Computed values

| crystal | symmetry | system | theory | remark | result | measured |
|---|---|---|---|---|---|---|
| Sb2WO6 | Aea2 | -1% biaxial strain in the (001) plane | MACE-MPA-0+D3(BJ) (machine-learned potential) | doubtful: it relaxed to a cell whose proportions differ from the given one's by over 8% | volume 14.0 Å³ per atom | unstrained Sb2WO6 (P-1): volume 14.04 Å³/atom (295 K, diffraction) |
| PbCaHf2O6 | No. 123 | - | MACE-MPA-0 (machine-learned potential) | without LO-TO splitting | highest zone-center phonon frequency 803 cm⁻¹ | - |
| cubic perovskite SrSnO3 | - | - | PBE+D3(BJ) | doubtful: it includes the strain energy of another functional's geometry | formation energy -2.19 eV per atom | - |
| SiGe | Cm | - | GGA-PBE | - | density 3.811 g/cm³; mean distance to the nearest neighbour 2.402 Å; lattice constant a 13.14 Å; lattice constant b 3.960 Å; lattice constant c 9.695 Å; β of the conventional cell 119.5 ° | - |
| B1 ZrN | - | - | r²SCAN | - | density of states within about 0.2 eV of the Fermi level 0.322 states/eV per atom; mean Fermi velocity 10.51 10⁵ m/s; shear modulus (Hill average) 156.6 GPa; Young's modulus (Hill average) 392.4 GPa; elastic constant C11 558.4 GPa; elastic constant C12 117.5 GPa | shear modulus 159 GPa (NaCl type), Young's modulus 510 GPa (fcc), C11 471 GPa (rock salt), C12 88 GPa (rock salt) |
| ZrSSe | - | isolated sheet, on the lattice of PtSSe | GFN1-xTB (tight binding) | - | calculated band gap 0.60 eV | - |
| Cd2ZnS2Se | No. 156 | +3.6% uniaxial strain along [11-20] | revPBE+D3 | - | calculated smallest direct gap 1.054 eV | - |
| Ti5Pt5Ge3Si2 | R3m | - | GGA-PBEsol | - | mean electron effective mass 0.53 electron masses | - |
| La3NbO7 | No. 63 | -4.5% uniaxial strain along [100], other dimensions held | MACE-MPA-0 (machine-learned potential) | - | energy relative to the unstrained cell 25.93 meV/atom; uniaxial stress, positive in tension -12.31 GPa | - |
| KGaF4 | No. 119 | - | PET-MAD-S 1.6+D3(BJ) (machine-learned potential) | - | lowest optical phonon at the zone centre (negative if imaginary) -42.96 cm⁻¹ | - |
| CsPbClBr2 | No. 123 | - | MACE-MPA-0+D3(BJ) (machine-learned potential) | - | volume 40.1 Å³ per atom | - |
| Sn3ZnO4 | No. 99 | - | PBE+D3(BJ) | - | formation energy -1.26 eV per atom | - |